SrHOCl (P63mc), +0.75% biaxial strain in the (11-20) plane / sX-LDA / theoretical smallest direct gap: 5.952 eV
In2S2Se (No. 109) / r2SCAN meta-GGA / theoretical smallest direct gap: 2.155 eV
Rb8AgAuBr6 (No. 71), cell parameters taken from Cs8AgAuBr6 / HSE06 hybrid DFT / theoretical smallest direct gap: 2.618 eV
CO2-I / HSE06 hybrid DFT / theoretical smallest direct gap: 8.697 eV
K3SeO4F (No. 140) / PBE0@PBE / theoretical smallest direct gap: 7.071 eV
CuInBr4 (No. 82) / HSE06 hybrid DFT / theoretical smallest direct gap: 2.873 eV / shear modulus (Hill average): 3.64 GPa / Young's modulus (Hill average): 8.29 GPa / elastic constant C11: 6.77 GPa / elastic constant C12: -0.54 GPa / elastic constant C13: 4.62 GPa
Mg2CdZnTe4 (No. 8), -0.5% [001] uniaxial strain / TPSSh / theoretical smallest direct gap: 2.211 eV
SrLaLiSTe2 (No. 63) / HSE06 hybrid DFT / theoretical smallest direct gap: 2.049 eV
CdSe (No. 136), +4.5% (100) biaxial strain, out-of-plane dimension fixed / HSE06 hybrid DFT / theoretical smallest direct gap: 1.342 eV / mean in-plane stress, positive in tension: 4.026 GPa [lab value: unstrained CdSe (P63mc): band gap = 1.8 eV (295 K)]
cubic perovskite LaAlO3 / HSE06 hybrid DFT / theoretical smallest direct gap: 5.054 eV / median energy of the optical transitions: 11.07 eV [lab value: LaAlO3 (R-3c): band gap = 5.6 eV (single crystal, optical measurement)]
CsBiSSe (No. 160), under biaxial strain of +1.6% in the (0001) plane / DD-r2SCANH / theoretical smallest direct gap: 2.401 eV
Mg4AlGaO7 (No. 194) / ωB97X / theoretical smallest direct gap: 9.961 eV
BaYLiSSe2 (No. 63), cell parameters taken from BaScLiSSe2 / HSE06 hybrid DFT / theoretical smallest direct gap: 2.508 eV
BaSrGa2F10 (No. 44) / DFT (PBEsol) / theoretical smallest direct gap: 4.953 eV
SrCaGeO4 (No. 63) / r2SCAN meta-GGA / theoretical smallest direct gap: 3.620 eV
Ag2SnCl6 (No. 148) / HSE06+D3(BJ) / theoretical smallest direct gap: 3.498 eV